Computed values

ordered Al0.25Ga0.75P (P-43m, No. 215) by PET-OMAD-S (machine-learned potential) => V/N 20.2 A^3/atom
Li4Au2GaPb (R3m, No. 160), -3% (10-10) biaxial strain by MACE-MPA-0 (machine-learned potential) => V/N 16.5 A^3/atom
Ba2FeSnO6 (Cmmm, No. 65) by DFT-PBE => V/N 13.9 A^3/atom
wurtzite MgO (P63mc), +2.4% uniaxial strain along [0001] by DFT-r2SCAN => V/N 11.9 A^3/atom [measured: unstrained MgO (Fm-3m): volume = 9.33 Å³/atom (diffraction)]
ZrSi5C6 (P3m1, No. 156) by PET-OMAD-S (machine-learned potential) => V/N 11.3 A^3/atom
MoZr2N3 (P-3m1) by SevenNet-l3i5 (machine-learned potential) => V/N 11.6 A^3/atom
Si4Ge5C (R3m, No. 160) by GFN1-xTB (tight binding) => V/N 21.3 A^3/atom
Ti8C5 (R-3m, No. 166), uniaxially strained by +1.5% along [0001] by GFN1-xTB (tight binding) => V/N 11.9 A^3/atom
SnSi5C6 (P3m1, No. 156), -2.4% (10-10) biaxial strain by MACE-MPA-0 (machine-learned potential) => V/N 11.0 A^3/atom
B1 yttrium arsenide by AM05 => V/N 23.8 A^3/atom [measured: volume = 24.21 Å³/atom (diffraction)]
Ni2PCl (P-4m2, No. 115), +3% (001) biaxial strain by MACE-MPA-0 (machine-learned potential) => V/N 17.3 A^3/atom
KNbSe3 (R3m, No. 160) by DFT-PBEsol => V/N 26.5 A^3/atom
InVC2 (R3m), +3% biaxial strain in the (11-20) plane by PET-OMAD-S (machine-learned potential) => V/N 14.0 A^3/atom
hcp ruthenium (P63/mmc, No. 194), under an applied pressure of 2.5 GPa by DFT-PBE => V/N 13.6 A^3/atom [measured: Ru (P63/mmc) at ambient pressure: volume = 13.55 Å³/atom (diffraction)]
CdHfO3 (C2/m) by DFT-PBEsol (remark: doubtful) => V/N 13.6 A^3/atom
Li2NbBiO6 (R-3, No. 148), -3% (11-20) biaxial strain by DFT-PBEsol => V/N 10.8 A^3/atom